First-principles data

Cd4Zn2S3Se3 in P3m1, no. 156 by Stillinger-Weber (force field) → atomic volume 24.5 Å³ per atom
Ta2NbCrN4 in P3m1, no. 156, +3.6% equibiaxial strain in (0001) by AM05 (remark: doubtful) → atomic volume 12.4 Å³ per atom
CsCu2Br3 in Cmcm, no. 63 by SevenNet-0+D3(BJ) (machine-learned potential) (remark: doubtful: it relaxed to a cell whose proportions differ from the given one's by over 8%) → atomic volume 27.9 Å³ per atom [experiment: volume 29.52 Å³/atom (diffraction)]
ScNbSe4 in P-6m2, no. 187 by DFT-LDA → atomic volume 21.9 Å³ per atom
InAl in Pm-3m, no. 221 by DFT (PBEsol) → atomic volume 21.3 Å³ per atom
Mg3Mn2In in Fd-3m, no. 227 by DFT (PBE) → atomic volume 20.1 Å³ per atom
Ba2YCu3O8 in P4/mmm, no. 123, +1% equibiaxial strain in (001) by DFT (PBEsol) → atomic volume 12.3 Å³ per atom
TaNb3Se6 in Pm, no. 6, +2% equibiaxial strain in (001) by PET-OMat-S (machine-learned potential) → atomic volume 21.3 Å³ per atom